{"compound": "6H-SiC", "space_group": "P6_3mc, hexagonal", "system": "point defect Li_Si (site 1 of 3), 1 in 24", "method": "GAM", "maximum local spin moment [μ_B]": 0.163}
{"compound": "NiB2O4", "space_group": "C2/c", "method": "r2SCAN", "remark": "not the ground state", "maximum local spin moment [μ_B]": 1.705}
{"compound": "CaCoOS", "space_group": "Cmc2_1, orthorhombic", "method": "Hartree-Fock", "maximum local spin moment [μ_B]": 2.713, "measured": "CaCoOS (P63mc): ordered moment = 2.72 μB (for Co, 8 K, neutron powder diffraction)"}
{"compound": "Ni2Mo3O8", "space_group": "P6_3mc, hexagonal", "system": "point defect Sb_Ni (6-fold site), 1 in 4", "method": "PBEsol", "remark": "doubtful: the cells may differ in a second way, such as a distortion that only some of them made, so their differences needn't come from the stated change", "maximum local spin moment [μ_B]": 1.453}
{"compound": "CrBr2", "space_group": "P4_2/mnm, tetragonal", "system": "(001)-oriented surface, 5.6 Å film", "method": "HSE06", "maximum local spin moment [μ_B]": 3.873}
{"compound": "K3CrO8", "space_group": "I-42m", "method": "r2SCAN", "maximum local spin moment [μ_B]": 1.120}
{"compound": "SrSnO3", "space_group": "Imma, orthorhombic", "system": "point defect Mo_Sn, 1 in 8", "method": "PBEsol+U", "remark": "doubtful: differences from other cells or methods may come from unequal k-meshes, smearings or other settings", "maximum local spin moment [μ_B]": 1.751}
{"compound": "BiTaO4", "space_group": "P-1", "system": "C substituting for O (site 2 of 8), 3.12% C", "method": "r2SCAN", "remark": "doubtful: two programs disagree under PBEsol", "maximum local spin moment [μ_B]": 1.127}
{"compound": "SrNi2ZnF8", "space_group": "Cmmm, orthorhombic", "system": "(100)-oriented surface, 10.2 Å film", "method": "WC", "maximum local spin moment [μ_B]": 1.696}
{"compound": "Cs2NaMnH6", "space_group": "P-3m1, trigonal", "system": "(11-20)-oriented surface, 6.2 Å film", "method": "HSE06", "maximum local spin moment [μ_B]": 1.766}
{"compound": "K2MnHgCl6", "space_group": "P-1, triclinic", "system": "(110)-oriented surface, 3.6 Å film", "method": "GAM", "remark": "not the ground state", "maximum local spin moment [μ_B]": 4.515}
{"compound": "Mg2ZnCoF8", "space_group": "P-1, triclinic", "method": "HSE06", "maximum local spin moment [μ_B]": 2.784}
{"compound": "RuTlF6", "space_group": "R-3m, rhombohedral", "system": "(11-20)-oriented surface, 7.7 Å film", "method": "LDA", "maximum local spin moment [μ_B]": 1.921}
{"compound": "Cs2Sr2PAs", "space_group": "P4mm, tetragonal", "system": "point defect Si_As, 25% Si", "method": "r2SCAN", "remark": "doubtful: differences from other cells or methods may come from unequal k-meshes, smearings or other settings", "maximum local spin moment [μ_B]": 0.476}
{"compound": "PuOBr", "space_group": "P4/nmm", "system": "(100) surface, 10.1 Å film", "method": "PBEsol+U", "maximum local spin moment [μ_B]": 4.316}
{"compound": "K2CoSnO4", "space_group": "I-4", "method": "r2SCAN", "maximum local spin moment [μ_B]": 2.608}
{"compound": "Ca2CrTaO6", "space_group": "C2/m, monoclinic", "method": "PBEsol+SOC", "remark": "not the ground state", "maximum local spin moment [μ_B]": 2.679, "highest atom-resolved orbital moment mL in absolute value [μ_B]": 0.048}
{"compound": "Mg3Sc4Rh", "space_group": "P4/mmm, tetragonal", "method": "LDA", "remark": "doubtful: a missing or small moment may come from starting with too little spin, or none", "maximum local spin moment [μ_B]": 0.001}
{"compound": "Ni2SiO4 spinel", "method": "r²SCAN+rVV10", "maximum local spin moment [μ_B]": 1.657, "measured": "Ni2SiO4 (Pnma): ordered moment = 2.08 μB (for Ni, the larger of two sites' moments, at 2 K, by neutron diffraction, on a powder)"}
{"compound": "BaMnS2O8", "space_group": "P321, trigonal", "method": "r2SCAN", "maximum local spin moment [μ_B]": 4.444}
{"compound": "ZnBi2MnO6", "space_group": "R3, rhombohedral", "method": "TASK", "maximum local spin moment [μ_B]": 3.069}
{"compound": "MnBi2GeS6", "space_group": "R3, rhombohedral", "method": "r²SCAN+rVV10", "remark": "not the ground state; doubtful: the moment doesn't fit the electron count, so bands are partly filled on this k-mesh", "maximum local spin moment [μ_B]": 3.459}
{"compound": "Al5As4Sb", "space_group": "Cm", "system": "neutral Al vacancy (site 5 of 5), 50-atom cell", "method": "HSE12", "maximum local spin moment [μ_B]": 0.433}
{"compound": "LaCo2", "space_group": "Fd-3m, cubic", "system": "point defect Ni_Co, 1 in 16", "method": "PBEsol", "maximum local spin moment [μ_B]": 0.000}